First-principles data

KScTi2O6 (P4/mmm)
functional: MACE-MPA-0 (machine-learned potential)
enthalpy of formation: -2.88 eV atom⁻¹

GaAl2P2As (Imm2)
functional: DFT (PBE)
remark: without LO-TO splitting
top zone-centre optical mode: 424 cm-1

Ti2Nb3Mo3 (Pmm2), +2.4% biaxial strain parallel to (010)
functional: DFT (PBE)
calculated E_gap: 0.00 eV

magnesium germanium nitride (P3m1)
functional: r2SCAN+D3(BJ)
volume per atom: 11.8 Å^3/atom

ordered Sc0.4In0.2Al0.2Ga0.2N (Cm), -1.5% biaxial strain parallel to (001)
functional: SevenNet-0 (machine-learned potential)
elastic strain energy: 5.703 meV atom⁻¹
mean in-plane stress (negative in compression): -5.615 GPa

monoclinic GaAlO3
functional: HSE06@PBE
calculated E_gap: 4.76 eV
expt.: GaAlO3 (alloy, R-3c): band gap = 6.45 eV (film, XPS energy-loss onset)

ordered W0.5Mo0.5S2 (P2/m)
functional: DFT (LDA)
density of electronic states g(E) within roughly 0.2 eV on either side of the Fermi level: 0.311 states/eV per atom

SrSbSe2F (P4/nmm), +2.4% biaxial strain parallel to (001)
functional: PBE+D3(BJ)
volume per atom: 24.3 Å^3/atom

ordered W0.5Mo0.5SiC2 (P3m1), P3m1 ordered phase, 30% dissimilar pairs
functional: WC
density of electronic states g(E) within roughly 0.4 eV on either side of the Fermi level: 0.391 states/eV per atom

zinc-blende HfC (F-43m), at 4 GPa
functional: DFT (PBEsol)
lattice parameter a: 4.956 Å
ρ: 10.39 g/cm³
avg. NN distance rNN: 2.146 Å
distance from hafnium to the closest atom in its first coordination shell: 2.146 Å
longest Hf bond length in the first coordination shell: 2.146 Å
(V − V0)/V0: -2.299 %
expt.: HfC (cubic, Fm-3m) at ambient pressure: density = 12.3 g/cm³ (293 K)

CdZn6O7 (Imm2)
functional: DFT (LDA)
enthalpy of formation: -1.76 eV atom⁻¹

GaAl5N6 (P3m1)
functional: DFT (PBEsol)
enthalpy of formation: -1.35 eV atom⁻¹

Fe2Co3Ni3 (P4mm), -0.75% [110] uniaxial strain
functional: DFT (PBEsol)
mean ε_trans: 0.214 %

CdMnTe2 (R3m), under 1.5 GPa pressure
functional: PET-OMat-S (machine-learned potential)
enthalpy with the P3m1 phase taken as zero: -0.300 meV atom⁻¹

fluorite-type cobalt disilicide, under +3% shear between [001] and [110]
functional: DFT (PBE)
remark: without LO-TO splitting
top zone-centre optical mode: 338 cm-1

fluorite titania (Fm-3m)
functional: DFT (PBEsol)
ρ: 4.840 g/cm³
avg. NN distance rNN: 2.072 Å
lattice parameter a: 4.786 Å
avg. NN distance at the Ti site (8 neighbors): 2.072 Å
expt.: TiO2 (phase not stated): density = 4.26 g/cm³ (theoretical density)

ordered Ba0.5Sr0.5Mg2As2 (P-3m1)
functional: PET-MAD-S 1.6 (machine-learned potential)
minimum optical phonon frequency ω_min at the Γ point (imaginary modes negative): 60.16 cm-1

Hf2Cr3N5 (I4/mmm)
functional: rSCAN
remark: not the ground state
density of electronic states g(E) within roughly 0.2 eV on either side of the Fermi level: 0.225 states/eV per atom
spin polarization near the Fermi level: 1.45 %
largest local magnetic moment (spin contribution): 2.845 Bohr magnetons

Bi2RuFeO6 (R3), +1.2% [0001] uniaxial strain
functional: DFT (r2SCAN)
density of electronic states g(E) within roughly 0.2 eV on either side of the Fermi level: 0.596 states/eV per atom
spin polarization near the Fermi level: 2.13 %
largest local magnetic moment (spin contribution): 3.924 Bohr magnetons

RhCuAl2 (P4/mmm), +2% biaxial strain parallel to (001)
functional: DFT (PBEsol)
volume per atom: 13.3 Å^3/atom

PbLi2Sn (Fm-3m)
functional: LAK
remark: doubtful: it includes the strain energy of another functional's geometry
enthalpy of formation: -0.23 eV atom⁻¹

titanium(IV) chloride (P2/c), using the HfCl4 cell parameters
functional: PBE+D3(BJ)
avg. NN distance rNN: 2.268 Å
avg. NN distance at the Ti site (6 neighbors): 2.384 Å

cobalt (Fm-3m), -0.5% [110] uniaxial strain
functional: DFT (PBEsol)
density of electronic states g(E) within roughly 0.2 eV on either side of the Fermi level: 1.139 states/eV per atom
average electron speed at the Fermi level: 3.740 10⁵ m/s
spin polarization near the Fermi level: -73.75 %
largest local magnetic moment (spin contribution): 1.610 Bohr magnetons
elastic strain energy: 0.306 meV atom⁻¹
uniaxial stress σ (positive in tension): -1.731 GPa
expt.: Co (cubic close-packed (fcc), nanocrystalline, Fm-3m): ordered moment = 1.8 μB (film, 21.6 nm, for Co, 300 K, SQUID magnetometry)

TaWSe2Te2 (P-6m2)
functional: DFT (PBE)
density of electronic states g(E) within roughly 0.2 eV on either side of the Fermi level: 0.509 states/eV per atom